Calculated properties

- rhombohedral PbHgTe2 in R-3m, no. 166, at 1 gigapascals: r²SCAN lattice parameter along the a axis 4.451 Å, cell parameter along the c axis 21.53 Å, calculated density 8.942 g/cm3, nearest-neighbor distance averaged over all atoms 3.105 Å, smallest first-neighbour distance of tellurium 3.074 Å, largest Te–ligand distance in the first coordination shell 3.197 Å
- TaNb3P4 in C2, +2% uniaxial strain along [100]: PBEsol lattice parameter along the a axis 4.786 Å, unit-cell parameter b 11.17 Å, cell parameter along the c axis 4.693 Å, calculated density 7.724 g/cm3, nearest-neighbor distance averaged over all atoms 2.517 Å, smallest first-neighbour distance of phosphorus 2.515 Å
- monoclinic Sc4Ga3BN8 in Pm, no. 6, at 3 gigapascals: PBE lattice parameter along the a axis 5.881 Å, unit-cell parameter b 3.347 Å, cell parameter along the c axis 9.876 Å, calculated density 4.372 g/cm3, nearest-neighbor distance averaged over all atoms 1.892 Å, smallest first-neighbour distance of gallium 1.909 Å
- monoclinic Na2CoF5 in C2/c, no. 15: PBE+U lattice parameter along the a axis 11.54 Å, unit-cell parameter b 5.501 Å, cell parameter along the c axis 7.526 Å, conventional unit cell angle β 113.6 °
- orthorhombic HfPbSi2O8 in Imm2, no. 44, at 5 gigapascals: PBEsol lattice parameter along the a axis 6.368 Å, unit-cell parameter b 6.394 Å, cell parameter along the c axis 6.034 Å, calculated density 7.702 g/cm3, nearest-neighbor distance averaged over all atoms 1.805 Å, average distance from the Hf site to its 6 nearest neighbors 2.042 Å
- orthorhombic In3Al2As2Sb3 in Imm2, no. 44: PBE lattice parameter along the a axis 4.443 Å, unit-cell parameter b 4.446 Å, cell parameter along the c axis 31.30 Å, calculated density 4.907 g/cm3, nearest-neighbor distance averaged over all atoms 2.681 Å, smallest first-neighbour distance of arsenic 2.558 Å
- trigonal InAlN2 in P3m1, no. 156, uniaxially strained by -3% along [0001]: PBEsol lattice parameter along the a axis 3.345 Å, cell parameter along the c axis 10.53 Å, calculated density 5.531 g/cm3, nearest-neighbor distance averaged over all atoms 1.959 Å, smallest first-neighbour distance of aluminum 1.859 Å, largest Al–ligand distance in the first coordination shell 1.990 Å
- hexagonal tungsten disilicide in P6_222, no. 180, (0001) biaxial strain, ε = +0.8%: PBE lattice parameter along the a axis 4.652 Å, cell parameter along the c axis 6.609 Å, calculated density 9.652 g/cm3, nearest-neighbor distance averaged over all atoms 2.574 Å, smallest first-neighbour distance of tungsten 2.587 Å, largest W–ligand distance in the first coordination shell 2.711 Å; vs measured: unstrained WSi2 (CrSi2 type (C40), P6222): density 10.12 g/cm³ (X-ray density); unstrained WSi2 (CrSi2 type, hexagonal, P6222): a = 4.614, c = 6.414 Å (300 K)
- cubic SiO2 (silica) in Fd-3m, no. 227: PBE lattice parameter along the a axis 7.454 Å, calculated density 1.927 g/cm3, nearest-neighbor distance averaged over all atoms 1.614 Å; vs measured: a = 7.16 Å (beta cristobalite), density 2.2 g/cm³ (β-cristobalite (high), high-temperature phase)
- rhombohedral Ba3IrMn2O9 in R3m, no. 160, (0001) biaxial strain, ε = -4.5%: PBEsol lattice parameter along the a axis 5.370 Å, cell parameter along the c axis 21.94 Å, calculated density 7.803 g/cm3, nearest-neighbor distance averaged over all atoms 2.056 Å, smallest first-neighbour distance of barium 2.685 Å, largest Ba–ligand distance in the first coordination shell 3.485 Å
- monoclinic Zn4S3Te in Cm, no. 8, (001) biaxial strain, ε = -3%: r²SCAN lattice parameter along the a axis 14.16 Å, unit-cell parameter b 3.826 Å, cell parameter along the c axis 6.877 Å, calculated density 4.810 g/cm3, nearest-neighbor distance averaged over all atoms 2.348 Å, smallest first-neighbour distance of zinc 2.298 Å
- rhombohedral TiBi2AlO6 in R-3, no. 148, (0001) biaxial strain, ε = -1.2%: PBEsol lattice parameter along the a axis 5.474 Å, cell parameter along the c axis 13.04 Å, calculated density 8.665 g/cm3, nearest-neighbor distance averaged over all atoms 2.016 Å, smallest first-neighbour distance of titanium 1.988 Å, largest Ti–ligand distance in the first coordination shell 1.988 Å
- orthorhombic WFe in Cmmm, no. 65, uniaxially strained by +1% along [001]: PBEsol lattice parameter along the a axis 3.115 Å, unit-cell parameter b 4.183 Å, cell parameter along the c axis 4.121 Å, calculated density 14.83 g/cm3, nearest-neighbor distance averaged over all atoms 2.583 Å, smallest first-neighbour distance of iron 2.583 Å
- tetragonal BaCuSeF in P4/nmm, no. 129: PBEsol lattice parameter along the a axis 4.168 Å, cell parameter along the c axis 9.041 Å, calculated density 6.319 g/cm3, nearest-neighbor distance averaged over all atoms 2.552 Å; vs measured: a = 4.239, c = 9.122 Å
- hexagonal WMoS4 in P-6m2, no. 187, uniaxially strained by -1% along [1-100]: PBE+D3(BJ) lattice parameter along the a axis 3.129 Å, cell parameter along the c axis 12.12 Å, calculated density 6.555 g/cm3, nearest-neighbor distance averaged over all atoms 2.395 Å, smallest first-neighbour distance of tungsten 2.399 Å, largest W–ligand distance in the first coordination shell 2.407 Å
- hexagonal MoP (molybdenum phosphide) in P-6m2, no. 187: PBEsol lattice parameter along the a axis 3.209 Å, cell parameter along the c axis 3.172 Å, calculated density 7.450 g/cm3, nearest-neighbor distance averaged over all atoms 2.439 Å; vs measured: a = 3.223, c = 3.191 Å (WC type), density 7.34 g/cm³ (hexagonal, 298 K)
- orthorhombic TiMo2ReS8 in Imm2, no. 44: PBE+D3(BJ) lattice parameter along the a axis 3.156 Å, unit-cell parameter b 23.84 Å, cell parameter along the c axis 5.508 Å, calculated density 5.470 g/cm3, nearest-neighbor distance averaged over all atoms 2.388 Å, smallest first-neighbour distance of titanium 2.384 Å
- GeSiN2O in P21, +2.4% biaxial strain in the (001) plane: PBEsol lattice parameter along the a axis 5.500 Å, unit-cell parameter b 5.109 Å, cell parameter along the c axis 5.346 Å, calculated density 3.598 g/cm3, nearest-neighbor distance averaged over all atoms 1.708 Å, smallest first-neighbour distance of germanium 1.775 Å
- orthorhombic Sr2OI2 in Ibam, no. 72: PBE lattice parameter along the a axis 7.746 Å, unit-cell parameter b 13.04 Å, cell parameter along the c axis 6.543 Å, calculated density 4.473 g/cm3, nearest-neighbor distance averaged over all atoms 2.804 Å, smallest first-neighbour distance of strontium 2.396 Å; vs measured: a = 7.452, b = 12.983, c = 6.492 Å (re-indexing of a published X-ray powder pattern, on the paper's own axes)
- orthorhombic Pt3Ni2Ge2Si3 in Cmmm, no. 65, at 8 gigapascals: PBE+D3(BJ) lattice parameter along the a axis 3.929 Å, unit-cell parameter b 26.30 Å, cell parameter along the c axis 2.671 Å, calculated density 11.22 g/cm3, nearest-neighbor distance averaged over all atoms 2.403 Å, smallest first-neighbour distance of silicon 2.333 Å
- rhombohedral KLaTe2 in R-3m, no. 166: PBEsol lattice parameter along the a axis 4.639 Å, cell parameter along the c axis 24.17 Å, calculated density 4.791 g/cm3, nearest-neighbor distance averaged over all atoms 3.281 Å, smallest first-neighbour distance of potassium 3.509 Å, largest K–ligand distance in the first coordination shell 3.509 Å; vs measured: a = 4.66, c = 24.41 Å
- wurtzite cadmium selenide in P6_3mc, no. 186: PBEsol lattice parameter along the a axis 4.308 Å, cell parameter along the c axis 7.031 Å, calculated density 5.625 g/cm3, nearest-neighbor distance averaged over all atoms 2.636 Å, minimum nearest-neighbour distance for Cd 2.636 Å; vs measured: a = 4.298, c = 7.002 Å (wurtzite, 298 K, X-ray diffraction), density 5.66 g/cm³ (cadmoselite, wurtzite type, X-ray density)
- monoclinic Ba2Cr2MnO8 in C2/m, no. 12: PBE+U lattice parameter along the a axis 12.43 Å, unit-cell parameter b 6.203 Å, cell parameter along the c axis 5.118 Å, conventional unit cell angle β 110.4 °
- tetragonal AlNbO4 (aluminum niobate) in P-4m2, no. 115: PBE lattice parameter along the a axis 3.401 Å, cell parameter along the c axis 5.209 Å, calculated density 5.068 g/cm3, nearest-neighbor distance averaged over all atoms 1.908 Å, smallest first-neighbour distance of aluminum 1.910 Å, largest Al–ligand distance in the first coordination shell 1.910 Å
- rhombohedral LaBiAl2O6 in R32, no. 155, (0001) biaxial strain, ε = -4.5%: PBE lattice parameter along the a axis 5.179 Å, cell parameter along the c axis 13.49 Å, calculated density 7.914 g/cm3, nearest-neighbor distance averaged over all atoms 1.983 Å, smallest first-neighbour distance of oxygen 1.877 Å, largest O–ligand distance in the first coordination shell 1.884 Å
- tetragonal PbAl2ZrO6 in I-42m, no. 121, at 10 gigapascals: PBE lattice parameter along the a axis 5.177 Å, cell parameter along the c axis 7.557 Å, calculated density 7.353 g/cm3, nearest-neighbor distance averaged over all atoms 1.984 Å, average distance from the Zr site to its 4 nearest neighbors 2.123 Å
- Ti2SnO6 in C2, +2% biaxial strain in the (001) plane: r²SCAN lattice parameter along the a axis 9.954 Å, unit-cell parameter b 5.500 Å, cell parameter along the c axis 6.059 Å, calculated density 3.108 g/cm3, nearest-neighbor distance averaged over all atoms 1.825 Å, smallest first-neighbour distance of oxygen 1.808 Å
- monoclinic WRu3O8 in C2/m, no. 12, (010) biaxial strain, ε = -1.5%: PBEsol lattice parameter along the a axis 9.338 Å, unit-cell parameter b 5.794 Å, cell parameter along the c axis 4.667 Å, calculated density 8.089 g/cm3, nearest-neighbor distance averaged over all atoms 1.937 Å, smallest first-neighbour distance of oxygen 1.926 Å
- orthorhombic FeCr2PtO6 in Cmmm, no. 65: PBE+U lattice parameter along the a axis 7.282 Å, unit-cell parameter b 9.950 Å, cell parameter along the c axis 3.074 Å
- orthorhombic Ga2PAs in Pmc2_1, no. 26, uniaxially strained by +2.4% along [010]: PBE lattice parameter along the a axis 3.941 Å, unit-cell parameter b 7.029 Å, cell parameter along the c axis 6.509 Å, calculated density 4.519 g/cm3, nearest-neighbor distance averaged over all atoms 2.422 Å, smallest first-neighbour distance of gallium 2.402 Å
- rhombohedral NaCrSe2 in R-3m, no. 166, (0001) biaxial strain, ε = +1%: r²SCAN lattice parameter along the a axis 3.796 Å, cell parameter along the c axis 20.11 Å, calculated density 4.624 g/cm3, nearest-neighbor distance averaged over all atoms 2.674 Å, smallest first-neighbour distance of selenium 2.577 Å, largest Se–ligand distance in the first coordination shell 2.577 Å; vs measured: unstrained NaCrSe2 (F5_1 type, R-3m): a = 3.71, c = 20.29 Å
- orthorhombic CoFe in Cmmm, no. 65, uniaxially strained by +0.5% along [001]: PBEsol lattice parameter along the a axis 2.768 Å, unit-cell parameter b 3.977 Å, cell parameter along the c axis 3.958 Å, calculated density 8.746 g/cm3, nearest-neighbor distance averaged over all atoms 2.415 Å, smallest first-neighbour distance of iron 2.415 Å; vs measured: unstrained CoFe (phase not stated): density 8031 kg/m³